Calculated properties

* PdPt2NiSi2 (R-3m): PBE D(E) averaged from about 0.2 eV below to about 0.2 eV above E$_F$ 0.485 states/eV per atom
* ScFeGe (P$\bar{6}$2m, no. 189): LDA D(E) averaged from about 0.2 eV below to about 0.2 eV above E$_F$ 1.151 states/eV per atom, spin polarization near the Fermi level -52.89 %, largest local magnetic moment (spin contribution) 1.648 μB [expt.: ordered moment = 0.53 μB (hexagonal Fe2P-type, single crystal, for Fe, 4 K, single-crystal neutron diffraction)]
* SiSn (P63/mmc): optB88-vdW D(E) averaged from about 0.2 eV below to about 0.2 eV above E$_F$ 0.529 states/eV per atom, Fermi-surface average of v$_F$ 9.303 10⁵ m/s
* Li$_2$AuSn (F$\bar{4}$3m, no. 216), at p = 3 GPa: PBEsol+D3(BJ) D(E) averaged from about 0.2 eV below to about 0.2 eV above E$_F$ 0.229 states/eV per atom, Fermi-surface average of v$_F$ 11.17 10⁵ m/s
* TiSi (Cmmm, no. 65): WC D(E) averaged from about 0.2 eV below to about 0.2 eV above E$_F$ 0.542 states/eV per atom, Fermi-surface average of v$_F$ 4.388 10⁵ m/s
* Mg$_2$PdAg (P4/mmm, no. 123), under biaxial strain of +3.6% in the (110) plane: r2SCAN D(E) averaged from about 0.2 eV below to about 0.2 eV above E$_F$ 0.334 states/eV per atom, Fermi-surface average of v$_F$ 9.797 10⁵ m/s, E(ε) − E(0) 16.61 meV per atom, mean in-plane stress σ$_∥$ (positive = tensile) 4.176 GPa
* Th$_2$AlAu$_3$ (P$\bar{6}$m2, no. 187): r2SCAN+rVV10 D(E) averaged from about 0.2 eV below to about 0.2 eV above E$_F$ 0.811 states/eV per atom
* C15 Laves phase BaPd2 (Fd-3m): PBEsol (remark: doubtful) D(E) averaged from about 0.2 eV below to about 0.2 eV above E$_F$ 0.211 states/eV per atom
* Au$_2$In (I4/mmm, no. 139): LAK D(E) averaged from about 0.2 eV below to about 0.2 eV above E$_F$ 0.304 states/eV per atom
* B2 IrAl: PW91 (remark: doubtful) D(E) averaged from about 0.2 eV below to about 0.2 eV above E$_F$ 0.253 states/eV per atom
* Fe (Im$\bar{3}$m, no. 229), Fmmm symmetry prior to relaxation: RPBE D(E) averaged from about 0.2 eV below to about 0.2 eV above E$_F$ 1.034 states/eV per atom, Fermi-surface average of v$_F$ 3.580 10⁵ m/s, spin polarization near the Fermi level 27.64 %, largest local magnetic moment (spin contribution) 2.366 μB, structural energy difference ΔE relative to the bcc phase 0.07 meV per atom [expt.: ordered moment = 2.175 μB (α, for Fe, 300 K, spin moment)]
* HfTe$_2$ (P$\bar{3}$m1, no. 164): rev-vdW-DF2 D(E) averaged from about 0.2 eV below to about 0.2 eV above E$_F$ 0.278 states/eV per atom, Fermi-surface average of v$_F$ 4.637 10⁵ m/s
* GaAlNAs (Pmm2), -2% uniaxial strain along [001]: PBE D(E) averaged from about 0.2 eV below to about 0.2 eV above E$_F$ 0.127 states/eV per atom
* NaAs (P4/mmm, no. 123), at the lattice parameters of NaSb: revPBE D(E) averaged from about 0.2 eV below to about 0.2 eV above E$_F$ 0.515 states/eV per atom, Fermi-surface average of v$_F$ 7.326 10⁵ m/s
* L10 MnGa (P4/mmm, no. 123), under biaxial strain of +1.5% in the (001) plane: PBEsol D(E) averaged from about 0.2 eV below to about 0.2 eV above E$_F$ 0.468 states/eV per atom, Fermi-surface average of v$_F$ 5.113 10⁵ m/s, spin polarization near the Fermi level -30.62 %, largest local magnetic moment (spin contribution) 2.364 μB, mean in-plane stress σ$_∥$ (positive = tensile) 2.913 GPa
* VBC (P$\bar{6}$m2, no. 187): LDA D(E) averaged from about 0.2 eV below to about 0.2 eV above E$_F$ 0.643 states/eV per atom, Fermi-surface average of v$_F$ 4.431 10⁵ m/s